Formula	Space group	Method	Remark	Result	expt.
ZrCo2In	Fm-3m	PBEsol	-	C12 124.8 GPa; C44 90.27 GPa; largest on-site spin moment 0.607 μB; ν<sub>H</sub> 0.297; polycrystalline longitudinal sound velocity 5.475 km s⁻¹; transverse sound velocity v<sub>t</sub> of the polycrystalline aggregate 2.942 km s⁻¹	-
Cd<sub>2</sub>Mn	P4/mmm	PBEsol	not the ground state	C12 15.36 GPa; C13 48.19 GPa; C33 116.0 GPa; C44 45.25 GPa; largest on-site spin moment 3.422 μB; ν<sub>H</sub> 0.297	-
D022 Pt<sub>3</sub>V	-	PBEsol	-	C12 236.2 GPa; C13 219.4 GPa; C33 382.9 GPa; C44 157.4 GPa; largest on-site spin moment 0.507 μB; ν<sub>H</sub> 0.306	Pt3V (phase not stated): ordered moment = 1 μB (for V, 1.7 K, atomically ordered)
NpS	Pm-3m	PBEsol+D3(BJ)	-	C12 80.98 GPa; C44 64.12 GPa; largest on-site spin moment 3.674 μB; ν<sub>H</sub> 0.280; polycrystalline longitudinal sound velocity 4.012 km s⁻¹; transverse sound velocity v<sub>t</sub> of the polycrystalline aggregate 2.219 km s⁻¹	NpS (Fm-3m): ordered moment = 0.9 μB (for Np)
InCoMn	I4mm	PBEsol	-	C12 104.5 GPa; C13 103.4 GPa; C33 169.7 GPa; C44 86.29 GPa; largest on-site spin moment 3.335 μB; element-resolved orbital moment for the most magnetic element 0.016 μB	-
CMn₂	#164	PBEsol	-	C12 125.9 GPa; C13 122.5 GPa; C33 315.1 GPa; C44 70.04 GPa; largest on-site spin moment 1.742 μB; ν<sub>H</sub> 0.300	-
Ni	Fm-3m	r²SCAN	-	C12 170.8 GPa; C44 143.4 GPa; largest on-site spin moment 0.759 μB; ν<sub>H</sub> 0.290; polycrystalline longitudinal sound velocity 6.198 km s⁻¹; transverse sound velocity v<sub>t</sub> of the polycrystalline aggregate 3.373 km s⁻¹	C12 = 147.3 GPa (cubic, single crystal, 298 K), C44 = 125 GPa (cubic, single crystal, 298 K), ordered moment = 0.6 μB (fcc, for Ni, 0 K, neutron diffraction), Poisson's ratio = 0.312 (293 K, unmagnetised, soft), longitudinal speed of sound = 5.63 km/s (293 K, isotropic solid), transverse speed of sound = 2990 m/s (polycrystal, unmagnetized)
ZnFe<sub>2</sub>Ti	P4/mmm	PBEsol	doubtful	C12 130.7 GPa; C13 124.7 GPa; C33 291.4 GPa; C44 78.89 GPa; largest on-site spin moment 1.580 μB; ν<sub>H</sub> 0.318	-